{"formula": "NiCoRuCu", "sg": "F-43m, #216", "xc": "PET-OMat-S (machine-learned potential)", "atomic volume [A^3/atom]": 12.0}
{"formula": "α-InCuSe2", "case": "+0.75% uniaxial strain along [110]", "expt.": "unstrained InCuSe2 (I-42d): volume 24.30 Å³/atom (293 K, diffraction)", "xc": "PBE", "atomic volume [A^3/atom]": 25.5}
{"formula": "CaCsI2Br", "sg": "Pmmm, #47", "case": "-1% biaxial strain in the (001) plane", "xc": "RPBE", "atomic volume [A^3/atom]": 47.6}
{"formula": "AlGa6N7", "sg": "C2/m, #12", "case": "+0.5% biaxial strain in the (100) plane", "xc": "SevenNet-l3i5 (machine-learned potential)", "atomic volume [A^3/atom]": 9.6}
{"formula": "ordered Ge0.75Si0.25", "sg": "P3m1, #156", "xc": "PBE", "atomic volume [A^3/atom]": 22.9}
{"formula": "TiO2", "sg": "Fd-3m, #227", "expt.": "TiO2 (P42/mnm): volume 10.39 Å³/atom (300 K, diffraction)", "xc": "PET-MAD-S 1.6+D3(BJ) (machine-learned potential)", "atomic volume [A^3/atom]": 24.1}
{"formula": "AlB7N8", "sg": "Cm", "xc": "r2SCAN+D3(BJ)", "atomic volume [A^3/atom]": 9.6}
{"formula": "ordered MoS0.25Te1.75", "sg": "Pm, #6", "xc": "LDA", "atomic volume [A^3/atom]": 23.9}